Q: What does DFT (r2SCAN) give for rhombohedral TlBiS2 [#166]?
A: The melting point is 1019 K.
As measured, it has a melting point of 1013 K.